Computed values

Q: What does r²SCAN give for La₂Ag₃Cu (Cm, No. 8)?
A: The density of states within about 0.2 eV of the Fermi energy is 0.742 states/eV per atom, the intraband plasma frequency ωp (isotropic average) is 3.945 eV and the direction-averaged ρλ is 14.66 10⁻¹⁶ Ω m².

Task: estimate the r²SCAN result for In₂GaAl₂P₅ (I4̄m2, No. 119) (sheared by +0.75% between the [110] and [001] axes).
Answer: ε(0) 11.1

Q: What does AM05 give for wurtzite-stannite Cu₂ZnSiS₄?
A: The theoretical minimum direct band gap is 1.642 eV.
In the lab, Cu2ZnSiS4 (Pmn21) shows a smallest direct gap of 3.39 eV (wurtz-stannite, single crystal, E perpendicular to c, extrapolated to 0 K, piezoreflectance).

Task: estimate the GGA-PBEsol result for Mg₂LaNbO₆ (I4/m, No. 87).
Answer: enthalpy of formation -2.45 eV atom⁻¹

Task: estimate the r2SCAN+D3(BJ)-ATM result for RbLiBr2 (Immm) (at 3 GPa).
Answer: lowest zone-center optical phonon frequency (negative if imaginary) 48.33 cm⁻¹, average high-frequency dielectric constant 2.812 and static refractive index n(0) averaged over directions 1.677

Q: What does GGA-PBEsol give for WMoPt₄ (P4/mmm, No. 123) (+2.4% [001] uniaxial strain) (remark: doubtful)?
A: The E_strain is 8.548 meV/atom.

Q: What does r2SCAN-L give for B8 AlAs (+2.4% biaxial strain parallel to (0001))?
A: The volume per atom is 18.8 Å³ per atom.
As measured, unstrained AlAs (F-43m) has a volume of 22.67 Å³/atom (diffraction).

Task: estimate the r²SCAN result for LuNbO₄ (P4/nbm, No. 125).
Answer: ε(0) 22.0
Experimentally, LuNbO4 (C2/c) has a static permittivity of 17.4 (ceramic, microwave frequency (GHz)).

Q: What does HSE give for InAl₂P₂As (I4̄m2, No. 119) (-4.5% biaxial strain parallel to (110))?
A: The theoretical minimum direct band gap is 2.148 eV, the E_strain is 37.35 meV/atom and the average in-plane normal stress (+ tensile, − compressive) is -6.078 GPa.

Q: What does r2SCAN+rVV10 give for Ni3Sn (P63/mmc)?
A: The density of states within about 0.2 eV of the Fermi energy is 0.570 states/eV per atom.

Q: What does r²SCAN give for Mg3Te2S (Cc) (-0.75% biaxial strain in the (001) plane)?
A: The lowest zone-center optical phonon frequency (negative if imaginary) is 46.37 cm⁻¹, the average high-frequency dielectric constant is 4.705 and the static refractive index n(0) averaged over directions is 2.169.

Task: estimate the LDA result for Cs₂BaCl₄ (I4/mmm, No. 139).
Answer: theoretical minimum direct band gap 4.290 eV

Task: estimate the r2SCAN+D4 result for In2Al2PSbAs2 (Pm).
Answer: volume per atom 26.1 Å³ per atom

Task: estimate the MACE-MPA-0 (machine-learned potential) result for Rb₂AcBiS₄ (P2/m, No. 10) (under 6 GPa).
Answer: volume per atom 27.7 Å³ per atom

Q: What does GGA-PBEsol give for MnCuAl (P4/nmm)?
A: The C33 is 194.9 GPa, the C44 is 148.3 GPa, the VRH Poisson's ratio is 0.286, the longitudinal sound velocity vl (polycrystalline) is 6.562 km/s, the transverse wave speed cT in a polycrystalline solid is 3.591 km/s and the Debye characteristic temperature from elastic data is 525.6 K.

Task: estimate the PET-OMat-S (machine-learned potential) result for TaNb₂N₅ (Cmc2₁, No. 36).
Answer: volume per atom 13.2 Å³ per atom